{"formula": "AuSnSb", "sg": "P213", "case": "+2% biaxial strain in the (001) plane", "xc": "MS1", "electronic DOS in a window of about ±0.4 eV centered on the Fermi energy [states/eV per atom]": 0.423}
{"formula": "Li3UO4", "sg": "Cmmm", "xc": "HSE", "computed E_gap [eV]": 3.09}
{"formula": "MnRhCoGe", "sg": "F-43m", "xc": "PBEsol+SOC", "magnetization M [μB/atom]": 1.25, "measured": "saturation moment per atom = 1.225 μB (LiMgPdSn-type (Y-type) cubic Heusler, 5 K, vibrating sample magnetometry up to 50 kOe)"}
{"formula": "C4H7BrINTe2", "sg": "Cc", "case": "under uniaxial strain of +1% in the [001] direction", "xc": "r²SCAN", "hole conductivity effective mass (directional harmonic mean) [m0]": 2.212, "strain energy [meV/atom]": 0.042, "uniaxial stress σ (positive in tension) [GPa]": 0.105}